First-principles data

AgAlSe4Zn2 (space group I-42m, No. 121) / G0W0@r²SCAN (with r²SCAN's spin-orbit coupling added) / calculated direct QP gap (G₀W₀+SOC): 2.49 eV / calculated Eg,dir − Eg (G0W0+SOC): 0.00 eV
Ba4Mo3O10 (space group Cmce, No. 64), spin-restricted / HSE06 / calculated VBM–CBM gap: 0.13 eV
CrF2O2 (space group P2_1/c, No. 14) / r²SCAN+rVV10 / magnetic moment: 0.00 Bohr magnetons per atom
Al2Ge2Y (space group P-3m1, No. 164) / r2SCAN / rigidity modulus: 40 GPa / modulus of elasticity: 102 GPa
Ni4UZn (space group F-43m, No. 216) / r²SCAN+rVV10 / average volume per atom: 13.1 Å³/atom
CuIrLa(101) slab (space group Imma, No. 74) / r2SCAN / surface energy σ: 1.26 J m⁻²
CoGaSn (space group F-43m), interstitial F / r2SCAN (remark: with the framework broken) / binding energy of a single interstitial F atom: 1.42 eV
O18Ti11 (space group P1, No. 1) / r2SCAN / rigidity modulus: 85 GPa / modulus of elasticity: 223 GPa
Ba2O3Zn (space group Pnma, No. 62) / r2SCAN / ρ_calc: 6.26 g/cm3 / energy relative to the most stable decomposition products: 26 meV/atom / cohesive energy: 4.77 eV per atom
ordered MgTe0.75S0.25 (space group Pmm2, No. 25), Bi(Te) center / r²SCAN+rVV10, against HSE06's band edges / depth of the donor charge transition level from the CBM: 2.03 eV / acceptor ionization energy: 1.42 eV / depth of the defect's deepest level from the nearer band edge: 1.23 eV
Sr2Pd3As3 (space group Immm), (116) surface / r2SCAN / surface energy σ: 0.76 J m⁻²
layered Cs3I9Sb2 / r²SCAN+rVV10 / average volume per atom: 45.1 Å³/atom; vs measured: volume 45.73 Å³/atom (diffraction)
F24HgMn15O4 (space group Cm, No. 8) / r²SCAN+U / average volume per atom: 12.2 Å³/atom
CuC4H4O4·H2O (space group Pmn2_1, No. 31) / r²SCAN+U+rVV10 / enthalpy of formation: -0.77 eV per atom
ErNaP2S6 (space group P-1, No. 2) / r2SCAN / enthalpy of formation: -1.08 eV per atom
IrNb8Rh23 (space group P4/mmm, No. 123) / r2SCAN / average volume per atom: 14.5 Å³/atom
Sc3GaO6 (space group Ia-3) / HSE06 / calculated VBM–CBM gap: 4.40 eV
NbTe3 (space group P2_1/m, No. 11) / vdW-DF-cx / enthalpy of formation: -0.33 eV per atom
Cd3BeSe4 (space group P-43m) / r2SCAN / magnetic moment: 0.00 Bohr magnetons per atom
MgRh2Sb (space group Fm-3m, No. 225) / r²SCAN+rVV10 / magnetic moment: 0.20 Bohr magnetons per atom
Ca6Li2Tl(010) slab (space group Fmmm, No. 69) / RPBE / nitrogen adsorption energy calculated with the RPBE functional: -1.44 eV
LiNbO3-type MnO3Ti(11-20) slab / HSE06, as a correction to r²SCAN+U+rVV10 / ionization energy I from DFT-HSE06: 6.25 eV / EA (HSE06, most stable surface): 2.97 eV
Al2BaO8Si2 (space group C2/c, No. 15) / r2SCAN / enthalpy of formation: -3.28 eV per atom; vs measured: Al2BaO8Si2 (phase not stated): formation enthalpy -4222.1 kJ/mol (298 K)
Mg4O7Te (space group F-43m, No. 216) / HSE06 with spin-orbit coupling where it matters, at 300 K / HSE06 electron DOS mass: 0.33 m0
PNF2 (space group Cmc21), Ge on P's site / the study of a defect (r²SCAN+rVV10, along one configuration coordinate) / full width at half maximum of the defect emission at 300 K: 0.79 eV / Huang–Rhys parameter S of the defect center: 11.6
CuInMgTe3 (space group Cm, No. 8) / r²SCAN+rVV10 / enthalpy of formation: -0.54 eV per atom
O6PbTeTi (space group P312, No. 149) / r2SCAN / average volume per atom: 14.1 Å³/atom
AlSiTe (space group R-3m, No. 166) / an optimally tuned hybrid (PBE-based) / optimally tuned αSR: 20.9 % / second central moment of the Wannier function used in the tuning procedure: 2.33 Å²
BiLa2 (space group I4/mmm, No. 139) / the RPA on formation and cohesion (on r²SCAN's orbitals) / ACFDT-RPA formation energy: -0.85 eV per atom
LuNiRu (space group Imma, No. 74) / r2SCAN / enthalpy of formation: -0.42 eV per atom
O32RuSn7W8 (space group C2, No. 5) / r2SCAN / average volume per atom: 13.7 Å³/atom
Ca3O7Sn2 (space group Cmc2_1, No. 36), Va(O) (q = 0) center / r2SCAN / M_tot(with vacancy) − M_tot(pristine): 0.00 μB